First-principles data

Q: What does DFT-r2SCAN give for Na<sub>2</sub>NiSnTe<sub>4</sub> (sodium nickel tin telluride) in I-4, tetragonal?
A: The formation enthalpy is -0.48 eV/atom.

As measured, unstrained KYS2 (R-3m) has a volume of 25.54 Å³/atom (293 K, diffraction).
Q: What does DFT-PBEsol give for KYS2 in R-3m (-1% biaxial strain in the (11-20) plane)?
A: The average volume per atom is 24.7 Å³/atom.

Q: What does GAM give for ScHfN<sub>2</sub> (scandium hafnium nitride) in R-3m, rhombohedral?
A: The formation enthalpy is -1.21 eV/atom.

Q: What does DFT-r2SCAN give for VIr2Zn in P4/mmm (at 2 GPa)?
A: The (V − V<sub>0</sub>)/V<sub>0</sub> is -0.797 %.

Q: What does DFT (LDA) give for Bi2 Na2 O2 S1 Se1 in P4mm, tetragonal (-1.5% uniaxial strain parallel to [001])?
A: The strain energy per atom is 0.903 meV atom⁻¹ and the σ<sub>uniaxial</sub> (tensile > 0) is -1.022 GPa.

Experimentally, V2O5 (Pmmn) has an optical gap of 2.2 eV (orthorhombic, single crystal, optical absorption edge).
Q: What does DFT-HSE06 give for alpha-V<sub>2</sub>O<sub>5</sub>?
A: The calculated energy band gap is 3.39 eV.

Task: estimate the MACE-MPA-0 (machine-learned potential) result for ordered Cd<sub>0.5</sub>Hg<sub>0.25</sub>Zn<sub>0.25</sub>Se<sub>0.75</sub>S<sub>0.25</sub> in Pmm2, orthorhombic.
Answer: Voigt–Reuss–Hill shear modulus 15.27 GPa, Hill-averaged Young's modulus 41.04 GPa, largest normal-mode wavenumber at the simulation cell's Brillouin-zone center 240.9 cm^-1, mixing energy relative to Cd<sub>2</sub>HgZnSe<sub>4</sub> and Cd<sub>2</sub>HgZnS<sub>4</sub> in the Pmm2 structure 4.820 meV atom⁻¹, Poisson's ratio (Hill) 0.344 and polycrystalline longitudinal elastic wave velocity v<sub>l</sub> 3.345 km/s

Task: estimate the DFT-PBEsol result for Ga2 Mn1 S2 Se2 in P1, triclinic.
Answer: calculated energy band gap 0.75 eV

Task: estimate the DFT-HSE06 result for ordered In<sub>0.6</sub>Ga<sub>0.2</sub>Al<sub>0.2</sub>N in R3m, rhombohedral (biaxially strained by +3% in the (10-10) plane, cell otherwise fixed).
Answer: calculated energy band gap 0.95 eV

Q: What does DD-RSH-CAM give for MgP2 in Pna21?
A: The calculated minimum direct band gap is 2.533 eV.

Q: What does DFT-HSE06 give for CaGa<sub>6</sub> intermetallic in P4/mmm, tetragonal?
A: The density of states within about 0.2 eV of the Fermi energy is 0.258 states/eV per atom.

Task: estimate the DFT-r2SCAN result for Ga2 Ge1 Te1 in I-42d, tetragonal (P = 4 GPa).
Answer: lowest zone-center optical phonon frequency (negative if imaginary) 54.65 cm^-1

Q: What does DFT-PBEsol give for Be2 Cd1 Se2 Te1 in Cmc2<sub>1</sub>, orthorhombic?
A: The m<sub>e</sub>* is 0.35 m0.

Measurements on unstrained AgAlTe2 (chalcopyrite, I-42d) find a band gap of 2.2 eV.
Q: What does HISS+SOC give for AgAlTe<sub>2</sub> (silver aluminum telluride) in I-42d, tetragonal (+1.6% (110) biaxial strain)?
A: The calculated energy band gap is 2.15 eV.

Task: estimate the DFT-PBEsol result for Mn3PtAs in P-4m2.
Answer: crystal density 8.214 g/cm³, average nearest-neighbor distance ⟨d<sub>NN</sub>⟩ 2.413 Å, unit-cell parameter a 3.925 Å, c-axis length 5.705 Å and mean bond length between the As site and its 6 nearest neighbours 2.516 Å

Task: estimate the r2SCAN+rVV10 result for Co3NiMn4 in Im-3m.
Answer: magnetic moment 2.14 μB/atom

Task: estimate the DFT-PBEsol result for FrAgCu<sub>2</sub>Se<sub>2</sub> (francium silver copper selenide) in C2/m, monoclinic (+1% (010) biaxial strain).
Answer: strain energy per atom 0.615 meV atom⁻¹ and average in-plane stress (tensile positive) 0.325 GPa

Experimentally, unstrained Ba1 Cu2 Ge1 Se4 (P3121) has a band gap of 1.88 eV (powder).
Q: What does DFT-r2SCAN give for Ba1 Cu2 Ge1 Se4 in I222, orthorhombic (-1.5% (001) biaxial strain)?
A: The calculated minimum direct band gap is 0.339 eV.

Task: estimate the vdW-DF3-opt1 result for NbCdCl<sub>4</sub> (niobium cadmium chloride) in C2/m, monoclinic.
Answer: density of states within about 0.2 eV of the Fermi energy 0.256 states/eV per atom

Experiment gives ZnS (F-43m) a highest zone-centre phonon of 277 cm⁻¹ (Raman scattering at room temperature).
Task: estimate the DFT-r2SCAN result for ZnS (zinc sulfide) in Pmmn, orthorhombic (remark: without LO-TO splitting).
Answer: highest optical phonon frequency at Γ 374 cm^-1

Task: estimate the EAM (force field) result for MgTi<sub>2</sub>Cu<sub>3</sub> intermetallic in P4/mmm, tetragonal (with the lattice vectors of MgTi<sub>2</sub>Pd<sub>3</sub>) (remark: doubtful: it relaxed to a cell whose proportions differ from the given one's by over 8%; without LO-TO splitting).
Answer: highest optical phonon frequency at Γ 246 cm^-1

Q: What does DFT-HSE06 give for KYLuF<sub>7</sub> (potassium yttrium lutetium fluoride) in Amm2, orthorhombic?
A: The calculated minimum direct band gap is 8.646 eV.

Task: estimate the r2SCAN+SOC result for Ti<sub>5</sub>VNiPd intermetallic in Pmm2, orthorhombic (+4.5% (100) biaxial strain).
Answer: average volume per atom 15.8 Å³/atom

Task: estimate the DFT-r2SCAN result for CsAgTe (cesium silver telluride) in P-6m2, hexagonal.
Answer: average volume per atom 37.8 Å³/atom

Q: What does DFT-r2SCAN give for NaO3 in P21 (-1% uniaxial strain along [001])?
A: The longest O–neighbour distance in the first coordination sphere is 1.352 Å and the mean lateral strain ε<sub>lat</sub> is 0.452 %.

Task: estimate the DFT-HSE06 result for BaMg2Au2 in I4/mmm.
Answer: average volume per atom 25.6 Å³/atom

Q: What does PBEsol+DMFT give for LaTi<sub>2</sub>AlC (lanthanum titanium aluminum carbide) in P4/mmm, tetragonal?
A: The largest paramagnetic-state d-shell local moment at long times is 0.306 Bohr magnetons, the largest instantaneous d-electron local moment is 1.607 Bohr magnetons and the quasi-particle mass in units of the bare band mass is 1.327.

Task: estimate the DFT-HSE06 result for Mg<sub>2</sub>Sc<sub>2</sub>Ni intermetallic in Fmmm, orthorhombic.
Answer: average volume per atom 20.3 Å³/atom

Task: estimate the DFT-PBEsol result for Ti<sub>2</sub>Rh<sub>2</sub>Co<sub>3</sub>Ni intermetallic in Fmmm, orthorhombic.
Answer: K<sub>0</sub> 242 GPa

Task: estimate the DFT-r2SCAN result for Au<sub>10</sub>CoNi intermetallic in I4/mmm, tetragonal (remark: not the ground state).
Answer: crystal density 17.48 g/cm³, average nearest-neighbor distance ⟨d<sub>NN</sub>⟩ 2.771 Å, unit-cell parameter a 4.056 Å, c-axis length 24.09 Å and mean bond length between the Au site and its 12 nearest neighbours 2.885 Å

Q: What does DFT-PBEsol give for O2 Se1 Sn1 V4 in P-6m2, hexagonal?
A: The lowest zone-center optical phonon frequency (negative if imaginary) is 74.56 cm^-1.

Q: What does DFT-PBEsol give for ordered RbCl<sub>0.5</sub>Br<sub>0.5</sub> in P4/mmm, tetragonal?
A: The lowest zone-center optical phonon frequency (negative if imaginary) is 35.19 cm^-1, the average high-frequency dielectric constant is 2.487, the long-wavelength index of refraction (isotropic average) is 1.577 and the n<sub>e</sub> − n<sub>o</sub> is -0.002.